1. AlGaInSb3 in Imm2, +2% biaxial strain in the (100) plane, other dimensions held: DFT (r2SCAN) calculated electronic band gap 0.3 eV
2. COPbV in P3m1, on the lattice of PbSnCO: rev-vdW-DF2 calculated electronic band gap 0.0 eV
3. Co3Ni2Si10 in R-3m, -2% uniaxial strain along [1-100]: r²SCAN+rVV10 calculated electronic band gap 0.0 eV
4. AsCrO4 in Cmcm: DFT (r2SCAN) (remark: not the ground state) calculated electronic band gap 1.4 eV
5. β-Br2Sr in Fm-3m: DFT-PBE calculated electronic band gap 4.1 eV
6. h-BN in P63/mmc, +3% uniaxial strain along [1-100]: HSE06@PBE calculated electronic band gap 4.7 eV [lab value: unstrained BN (h-BN, P63/mmc): band gap 6.1 eV]
7. C15 ZrZn2 in Fd-3m, -3% uniaxial strain along [001]: DFT-PBE calculated electronic band gap 0.0 eV [lab value: unstrained ZrZn2 (cubic Laves, MgCu2 type, Fd-3m): band gap 0 eV (a metal, no gap)]
8. Ge2Si in C2/m: rVV10 calculated electronic band gap 0.4 eV
9. cubic F3MgNa: GW (G₀W₀@PBE) calculated electronic band gap 10.4 eV
10. MnZn4 in Im-3m, +2% uniaxial strain along [001]: DFT-PBE (remark: not the ground state) calculated electronic band gap 0.0 eV
11. Cd4SSeTe2 in R3m: WC calculated electronic band gap 0.0 eV
12. C15 V2Zr in Fd-3m, +1% biaxial strain in the (110) plane, other dimensions held: DFT-PBEsol calculated electronic band gap 0.0 eV [lab value: unstrained V2Zr (Fd-3m): band gap 0 eV (a metal, no gap)]
13. Al4GaP5 in Imm2, -1% uniaxial strain along [010]: DFT (r2SCAN) calculated electronic band gap 1.8 eV
14. Cl12Cs3Pt2Rb in P-4m2, +6.75% shear strain between [001] and [100]: hybrid DFT (HSE06) calculated electronic band gap 3.4 eV
15. ferroelectric LiO3Ta: HSE06@PBE calculated electronic band gap 5.7 eV [lab value: band gap 4.8 eV]
16. CoRuSi2 in Pmm2, on the lattice of CoNiSi2: DFT-PBE calculated electronic band gap 0.0 eV
17. CN3Ta4 in Pm-3m: AM05 calculated electronic band gap 0.0 eV
18. wurtzite GaN, +3% biaxial strain in the (0001) plane: GW (G₀W₀@PBE) calculated electronic band gap 2.6 eV [lab value: unstrained GaN (P63mc): band gap 3.34 eV]
19. CNNbZr in P4mm, +3% uniaxial strain along [001], other dimensions held: DFT-PBE calculated electronic band gap 0.0 eV
20. tetragonal HfO2: HSE06@PBE calculated electronic band gap 6.4 eV [lab value: HfO2 (phase not stated): band gap 5.8 eV (approximate value)]
21. Ba3Sn2 in P4_32_12: hybrid DFT (HSE06) calculated electronic band gap 0.9 eV
22. La2O3 in Pbcn: DFT (r2SCAN) calculated electronic band gap 4.4 eV [lab value: La2O3 (hexagonal, P-3m1): band gap 5.8 eV]
23. CdCs2O6SSe in R3m: HSE06@PBE calculated electronic band gap 4.7 eV
24. Ge3N8Si3 in P-6: optB88-vdW calculated electronic band gap 3.0 eV